Computed values

SnPtS3Se [P3m1], under biaxial strain of +0.8% in the (0001) plane by PBE+D3(BJ) => V/N 21.3 Å^3/atom
LiF [Fm-3m], +1.6% uniaxial strain along [001] by GGA-PBEsol => volumetric mass density 2.674 g/cm3, average nearest-neighbor distance 1.991 Å, minimum distance from Li to its nearest neighbors 1.991 Å, longest Li–X distance (X = first-shell neighbor) 2.031 Å, mean ε_trans -0.402 % [lab value: unstrained LiF (Fm-3m): density 2.6 g/cm³ (single crystal, 293 K)]
W2Mo2S7Se [P3m1], under biaxial strain of +2% in the (0001) plane by r²SCAN => calculated min. direct gap 0.881 eV
ScHf2TaO8 [I-4] by LDA => calculated min. direct gap 3.929 eV
InBN2 [R3m] by HSE06@PBE => calculated min. direct gap 1.807 eV
In2PSb [P-4m2] by PBE+D3(BJ) (remark: without LO-TO splitting) => highest Γ-point phonon frequency 281 cm^-1
Sb2SSeTe [R3m] by PET-MAD-S 1.6+D3(BJ) (machine-learned potential) => GH 18.16 GPa, aggregate Young's modulus Y (VRH) 45.19 GPa, elastic modulus C11 76.88 GPa, elastic modulus C12 23.58 GPa, elastic modulus C13 18.90 GPa, elastic modulus C33 26.89 GPa
Ir4GeSi3 [Pm] by GGA-PBE => electronic density of states near the Fermi level (within about 0.2 eV) 0.480 states/eV per atom
MgZn2O3 [R3] by rigid-ion Morse (force field) => V/N 11.8 Å^3/atom
In7AlP7As [Pm], +1.5% (001) biaxial strain, out-of-plane dimension fixed by r²SCAN => average nearest-neighbor distance 2.532 Å, minimum distance from In to its nearest neighbors 2.547 Å, longest In–X distance (X = first-shell neighbor) 2.646 Å
Nb2CO [R-3m] by SevenNet-l3i5 (machine-learned potential) => V/N 11.6 Å^3/atom
Al2AsSb [P3m1] by GGA-PBEsol => E_form -0.23 eV/atom
monoclinic HfO2 [P21/c], +1.2% biaxial strain in the (001) plane by GGA-PBEsol => calculated VBM–CBM gap 3.93 eV [lab value: unstrained HfO2 (P21/c): band gap 5.9 eV]
MoP [P-6m2], at 2.5 GPa by PET-MAD-S 1.6 (machine-learned potential) (remark: without LO-TO splitting) => highest Γ-point phonon frequency 375 cm^-1 [lab value: MoP (P-6m2) at ambient pressure: highest zone-centre phonon 409 cm⁻¹ (single crystal, Raman at room temperature)]
alpha-bismuth ferrite, under biaxial strain of -2% in the (10-10) plane by GGA-PBE (remark: not the ground state) => c-axis length 13.60 Å, volumetric mass density 8.569 g/cm3, average nearest-neighbor distance 2.051 Å, minimum distance from Bi to its nearest neighbors 2.359 Å, longest Bi–X distance (X = first-shell neighbor) 2.496 Å, lattice strain Δd/d0 of the (10-10) planes 1.605 % [lab value: unstrained BiFeO3 (R3c): density 8.37 g/cm³; unstrained BiFeO3 (rhombohedral R3c): a = 5.58, c = 13.874 Å (powder, XRD Rietveld)]
NbCrN [P4/nmm], under biaxial strain of -1% in the (001) plane by GGA-PBE (remark: without LO-TO splitting) => highest Γ-point phonon frequency 579 cm^-1
WCo3Si8 [Cmmm] by GGA-PBE => V/N 13.8 Å^3/atom
Pd3Nb2Te8 [Pbam] by optB88-vdW (remark: doubtful: the gap is so narrow that the bands may be inverted) => conduction-band effective mass 0.45 mₑ
CdZnGa4O8 [F-43m] by GFN1-xTB (tight binding) => polycrystalline P-wave velocity 4.672 km/s, transverse elastic wave velocity in the polycrystal 2.280 km/s, Debye temperature derived from elastic moduli 334.2 K
ferrous chloride [C2/m], at the lattice parameters of MnCl2 by GGA-PBE => net magnetic moment μ 0.00 μB per atom [lab value: unstrained FeCl2 (R-3m): saturation moment per atom 1.467 μB (single crystal, in a saturating field, 4.2 K, saturation magnetisation above the metamagnetic transition)]
Y7AlN8 [Cm] by HSE => calculated VBM–CBM gap 2.15 eV
ScBiMn2O6 [R3], +3.6% uniaxial strain parallel to [0001] by MACE-MPA-0 (machine-learned potential) => V/N 12.5 Å^3/atom
Hf3AlC [Pm-3m] by LDA => electronic density of states near the Fermi level (within about 0.2 eV) 0.452 states/eV per atom, GH 84.44 GPa, aggregate Young's modulus Y (VRH) 217.2 GPa, elastic modulus C11 333.2 GPa, elastic modulus C12 86.91 GPa, elastic modulus C44 65.31 GPa
Tl2CrMnCl6 [P4/mmm], -3% uniaxial strain parallel to [100] by SCAN => calculated VBM–CBM gap 0.00 eV
germanium difluoride [Pnma] by rev-vdW-DF2 => lattice parameter along the a axis 8.329 Å, length of lattice vector b 5.313 Å, c-axis length 4.326 Å, volumetric mass density 3.838 g/cm3, average nearest-neighbor distance 1.904 Å, minimum distance from Ge to any other atom 1.859 Å [lab value: GeF2 (orthorhombic, P212121): density 3.64 g/cm³ (298 K)]
WSbBi [Pmn21] by PW91 => V/N 25.7 Å^3/atom
ZrSnSe4, sheet, +2.4% biaxial strain in its plane by GGA-PBEsol => work function Φ 5.98 eV
Ca2PbZrO6 [Fm-3m] by MACE-MPA-0 (machine-learned potential) => E_form -2.43 eV/atom
Mg2CuZnO4 [P4/mmm] by MACE-MPA-0 (machine-learned potential) => compression modulus 166 GPa
HgZn5S5Te [P3m1] by LDA => calculated VBM–CBM gap 0.00 eV
L12 TaRh3 [Pm-3m] by SevenNet-0 (machine-learned potential) => frequency of the lowest Γ-point optical mode (negative values denote imaginary frequencies) 64.60 cm^-1
zirconium silicate [P4/nbm], shear strain of +3% between the [100] and [001] directions by HSE06@PBE => calculated min. direct gap 5.551 eV